DFT results

alpha-O5V2 in #59 by r²SCAN+D3 -> length of lattice vector a 3.535 Å, b lattice parameter 11.539 Å, cell length c 4.270 Å; vs lab value: a = 3.545, b = 11.498, c = 4.345 Å (diffraction, on the paper's own axes)
Nb3Br8 in R-3m by r²SCANh -> length of lattice vector a 7.115 Å, cell length c 40.793 Å; vs lab value: a = 7.08, c = 38.975 Å (β)
Ba2CuTeO6 in C2/m by AM05 -> length of lattice vector a 10.368 Å, b lattice parameter 5.676 Å, cell length c 10.179 Å, angle β between lattice vectors a and c 107.29 degrees
delta-AlHO2 in #31 by B3LYP -> length of lattice vector a 2.841 Å, b lattice parameter 4.288 Å, cell length c 4.774 Å; vs lab value: a = 2.832, b = 4.224, c = 4.713 Å (diffraction, on the paper's own axes)
Se3Zr in #11 by HSE06 hybrid DFT -> length of lattice vector a 5.475 Å, b lattice parameter 3.761 Å, cell length c 10.097 Å, angle β between lattice vectors a and c 97.01 degrees; vs lab value: a = 5.415, b = 3.753, c = 9.473 Å (295 K, powder X-ray diffraction, on the paper's own axes)
Ba3ClO10P3 in #29 by revPBE+D3 -> length of lattice vector a 14.264 Å, b lattice parameter 5.623 Å, cell length c 14.257 Å; vs lab value: a = 14.277, b = 5.597, c = 14.159 Å (293 K, diffraction, on the paper's own axes)
ClFeO in #59 by r²SCAN+D4 -> length of lattice vector a 3.319 Å, b lattice parameter 3.724 Å, cell length c 7.919 Å; vs lab value: a = 3.302, b = 3.78, c = 7.917 Å (diffraction, on the paper's own axes)
CaC2-type C2Gd by r²SCAN+D4 -> length of lattice vector a 3.709 Å, cell length c 6.254 Å; vs lab value: a = 3.722, c = 6.295 Å
zircon-type EuO4V by PBE0 -> length of lattice vector a 7.243 Å, cell length c 6.340 Å; vs lab value: a = 7.237, c = 6.367 Å (zircon)
skutterudite P12PrRu4 by r²SCAN+D4 -> length of lattice vector a 8.056 Å; vs lab value: a = 8.042 Å (filled skutterudite)
AlOCl in Pmmn by PBE+D3 -> length of lattice vector a 3.151 Å, b lattice parameter 3.637 Å, cell length c 7.856 Å; vs lab value: a = 3.61, b = 3.62, c = 7.67 Å (diffraction, on the paper's own axes)
GdRh2 in #227 by rev-vdW-DF2 -> length of lattice vector a 7.520 Å; vs lab value: a = 7.514 Å (C15 Cu2Mg type)
CdCsTe3Tm in #63 by optB86b-vdW -> length of lattice vector a 4.446 Å, b lattice parameter 16.699 Å, cell length c 11.660 Å; vs lab value: a = 4.457, b = 16.824, c = 11.696 Å (293 K, diffraction, on the paper's own axes)
Hf5Sn3 in #193 by HSE06+D3 -> length of lattice vector a 8.295 Å, cell length c 5.617 Å; vs lab value: a = 8.39 Å (Mn5Si3 type)
O18Pb2Se5V3 in #62 by r²SCAN+D4 -> length of lattice vector a 16.840 Å, b lattice parameter 10.721 Å, cell length c 9.015 Å; vs lab value: a = 17.013, b = 10.71, c = 9.059 Å (293 K, diffraction, on the paper's own axes)
B4Fe3GdO12 in #155 by revPBE+D3 (remark: D3 may have made this false) -> length of lattice vector a 9.634 Å, cell length c 7.621 Å; vs lab value: a = 9.52, c = 7.544 Å (trigonal huntite type, single crystal, 293 K, hexagonal setting, single-crystal X-ray diffraction)